First-principles data

- orthorhombic TiAlAs (titanium aluminum arsenide) (space group No. 43): PW91 (remark: doubtful: it includes the strain energy of another functional's geometry) formation energy -0.55 eV per atom
- rhombohedral Ni₆MnO₈ (nickel manganese oxide) (space group No. 166): DFT-PBE a 5.926 Å, unit-cell edge length c 14.31 Å
- monoclinic HfZrS₂Se₂ (space group No. 10), two-dimensional (2D) nanosheet, number of layers: 2: PBE0@PBE calculated E_gap 1.99 eV
- NbSSe, two-dimensional (2D) nanosheet: r2SCAN+rVV10 (remark: doubtful) workfunction 6.03 eV
- orthorhombic copper indium selenide (CuInSe₂) (space group No. 31), (100) slab, thickness t = 4.1 Å: PBE+D3 VBM depth below vacuum 4.68 eV [experiment: CuInSe2 (I-42d): ionisation energy = 5.65 eV (single crystal, (011) face, photoelectron spectroscopy)]
- cubic Li-Cd-Pd compound Li₂CdPd (space group No. 225), neutral Li vacancy defect, supercell size: 32 atoms, reference: pure elements: DFT-PBEsol formation energy E_f 1.04 eV
- monoclinic In₂Ga₄Se₃S₃ (space group No. 8), two-dimensional (2D) nanosheet, 1L: r2SCAN+D3(BJ) (remark: doubtful) conduction band minimum below the vacuum level 3.96 eV
- monoclinic Ga₄Se₃S (space group No. 6), I atom occupying a Se lattice site (site 3 of 3), 1-in-12 replacement: r2SCAN+D3(BJ) a 6.476 Å, lattice parameter b 3.734 Å, unit-cell edge length c 8.246 Å, avg. dopant–NN distance (3 neighbors) 2.771 Å, volume change per atom 1.289 %
- Si3C, (11-20) film, about 8 Å thick, with Ge for the outermost Si: DFT-PBEsol workfunction 4.46 eV
- tetragonal KLaTi₂O₆ (potassium lanthanum titanium oxide) (space group No. 121), (100) slab, thickness t = 8.3 Å: DFT-PBE VBM depth below vacuum 5.95 eV
- monoclinic Bi₄Sb₄Te₃Se₃ (space group No. 8): PET-OMAD-S+D3(BJ) (machine-learned potential) atomic volume 28.7 Å^3/atom
- CaBe2As2 (space group P-3m1): DFT (r2SCAN) calculated direct gap E_g,dir 1.735 eV